First-principles data

compound; space group; case; measured; theory; remark; result
Co2VTiSi2; Pmc21; -; -; PET-OMat-S (machine-learned potential); -; "arithmetic mean of the Voigt and Reuss shear moduli 96.92 GPa; Hill-averaged Young's modulus 248.2 GPa"
Co3IrSi4; R3; -; -; MACE-MPA-0 (machine-learned potential); -; "arithmetic mean of the Voigt and Reuss shear moduli 115.4 GPa; Hill-averaged Young's modulus 300.2 GPa; elastic constant C11 396.9 GPa; elastic constant C12 165.7 GPa; elastic constant C13 176.5 GPa; elastic constant C33 435.8 GPa"
In7As3PSb3; P1; -; -; PET-OMat-S+D3(BJ) (machine-learned potential); -; "arithmetic mean of the Voigt and Reuss shear moduli 22.85 GPa; Hill-averaged Young's modulus 59.30 GPa; VRH Poisson's ratio 0.298; Vickers hardness H_V from an empirical formula 3.450 GPa; polycrystalline longitudinal sound velocity 3.797 km s⁻¹; speed of sound (shear waves, polycrystal) 2.038 km s⁻¹"
BaTiO3; Cmcm; at 4 GPa; BaTiO3 (P4mm) at ambient pressure: shear modulus 37 GPa (298 K), Young's modulus 118 GPa (ceramic, poled); SevenNet-0 (machine-learned potential); -; "arithmetic mean of the Voigt and Reuss shear moduli 86.09 GPa; Hill-averaged Young's modulus 217.8 GPa; relative enthalpy ΔH vs. the Pm-3m polymorph 216.1 meV per atom"
ordered NiSi0.75Ge0.25; Pm; -; -; MACE-MPA-0 (machine-learned potential); -; "arithmetic mean of the Voigt and Reuss shear moduli 70.31 GPa; Hill-averaged Young's modulus 183.5 GPa; VRH Poisson's ratio 0.305; polycrystalline longitudinal sound velocity 6.199 km s⁻¹; speed of sound (shear waves, polycrystal) 3.284 km s⁻¹; elastic Debye temperature θ_D 471.2 K"
ordered Sn0.25Ge0.125Si0.625; P3m1; -; -; PET-MAD-S 1.6 (machine-learned potential); -; "arithmetic mean of the Voigt and Reuss shear moduli 35.27 GPa; Hill-averaged Young's modulus 90.28 GPa; elastic constant C11 111.7 GPa; elastic constant C12 44.82 GPa; elastic constant C13 39.48 GPa; elastic constant C33 146.8 GPa"
BaCaAl8; C2/m; -; -; PET-OMAD-S (machine-learned potential); doubtful; "arithmetic mean of the Voigt and Reuss shear moduli 14.30 GPa; Hill-averaged Young's modulus 39.32 GPa; VRH Poisson's ratio 0.375; polycrystalline longitudinal sound velocity 4.891 km s⁻¹; speed of sound (shear waves, polycrystal) 2.188 km s⁻¹; elastic Debye temperature θ_D 262.8 K"
ε-FeSi; P213; -; shear modulus 116.5 GPa (ultrasonic interferometry with synchrotron X-rays), Young's modulus 310 GPa, C11 316.7 GPa (single crystal, 300 K), C12 112.9 GPa (single crystal, 292.8 K, ultrasonic pulse-echo), C44 139.2 GPa (single crystal, 6.5 K, ultrasonic pulse-echo); SevenNet-l3i5 (machine-learned potential); -; "arithmetic mean of the Voigt and Reuss shear moduli 68.77 GPa; Hill-averaged Young's modulus 183.8 GPa; elastic constant C11 250.1 GPa; elastic constant C12 155.9 GPa; elastic constant C44 88.60 GPa; VRH Poisson's ratio 0.336"
HfTi2W3N6; P3m1; -; -; PET-OMat-S (machine-learned potential); -; "arithmetic mean of the Voigt and Reuss shear moduli 185.6 GPa; Hill-averaged Young's modulus 464.0 GPa; elastic constant C11 507.2 GPa; elastic constant C12 175.2 GPa; elastic constant C13 203.3 GPa; elastic constant C33 627.2 GPa"
In3GaCdZnO8; R3m; -; -; PBEsol; -; "arithmetic mean of the Voigt and Reuss shear moduli 53.38 GPa; Hill-averaged Young's modulus 143.1 GPa; elastic constant C11 231.9 GPa; elastic constant C12 119.0 GPa; elastic constant C13 101.6 GPa"
ordered Ta0.5Nb0.5P; Pmm2; -; -; MACE-MPA-0 (machine-learned potential); -; "arithmetic mean of the Voigt and Reuss shear moduli 111.7 GPa; Hill-averaged Young's modulus 280.2 GPa; VRH Poisson's ratio 0.255; polycrystalline longitudinal sound velocity 6.140 km s⁻¹; speed of sound (shear waves, polycrystal) 3.524 km s⁻¹; elastic Debye temperature θ_D 467.4 K"
PdFePtNi; Pmmm; -; -; SevenNet-l3i5 (machine-learned potential); -; "arithmetic mean of the Voigt and Reuss shear moduli 60.14 GPa; Hill-averaged Young's modulus 161.6 GPa; VRH Poisson's ratio 0.343; polycrystalline longitudinal sound velocity 4.476 km s⁻¹; speed of sound (shear waves, polycrystal) 2.187 km s⁻¹; elastic Debye temperature θ_D 305.4 K"
Ca3GeSe4; Pm-3m; -; -; PET-MAD-S 1.6 (machine-learned potential); -; "arithmetic mean of the Voigt and Reuss shear moduli 33.47 GPa; Hill-averaged Young's modulus 82.53 GPa; elastic constant C11 117.6 GPa; elastic constant C12 18.49 GPa; elastic constant C44 25.61 GPa; VRH Poisson's ratio 0.233"
CoFeO3; R-3; -; -; PET-OMat-S (machine-learned potential); -; "arithmetic mean of the Voigt and Reuss shear moduli 99.38 GPa; Hill-averaged Young's modulus 254.0 GPa; elastic constant C11 326.7 GPa; elastic constant C12 136.5 GPa; elastic constant C13 126.5 GPa; elastic constant C33 289.1 GPa"
wurtzite GaAs; P63mc; on the lattice of AlAs; unstrained GaAs (F-43m): shear modulus 46.6 GPa, Young's modulus 118 GPa; GFN1-xTB (tight binding); -; "arithmetic mean of the Voigt and Reuss shear moduli 32.26 GPa; Hill-averaged Young's modulus 87.06 GPa; elastic constant C11 143.8 GPa; elastic constant C12 79.64 GPa; elastic constant C13 61.70 GPa; elastic constant C33 173.5 GPa"
AlGa3In2N6; P3m1; -; -; PET-OMat-S (machine-learned potential); -; "arithmetic mean of the Voigt and Reuss shear moduli 111.5 GPa; Hill-averaged Young's modulus 279.7 GPa; elastic constant C11 371.7 GPa; elastic constant C12 123.6 GPa; elastic constant C13 72.87 GPa; elastic constant C33 427.9 GPa"